Calculated properties

CuSe (F-43m) was studied in PBEsol, at 300 K with vibrations, where its PBEsol volume at 300 K including vibrational effects equals 19.78 Å3/atom. In the lab, CuSe (P63/mmc) shows a volume of 19.31 Å³/atom (diffraction).
AuLi2P (P63/mmc) was studied in DFT-r2SCAN, where its total magnetic moment per atom equals 0.00 μ_B/atom.
Within DFT-HSE06, alpha-PbF2 (Pnma) is found to have a theoretical electronic band gap of 5.48 eV. In experiments on PbF2 (phase not stated), the band gap is 5.8 eV (300 K).
VTaC2 (R-3m) was studied in DFT-r2SCAN, where its total magnetic moment per atom equals 0.00 μ_B/atom.
Within DFT-r2SCAN, CuAcSb2 (P4/nmm) is found to have an electron-phonon resistivity at 300 K of 65.6 micro-ohm cm.
Be2MgP2 (P-3m1) was studied in LAK, where its volume equals 14.3 Å3/atom.
Within DFT-HSE06, Sn2ZnIr2Ti2 (P-4m2) is found to have a theoretical minimum direct energy gap of 1.08 eV.
Within DFT-r2SCAN, Cu2LaSi2 (I4/mmm) is found to have a spin polarization of the current (negative for minority spin) of 0.0 %.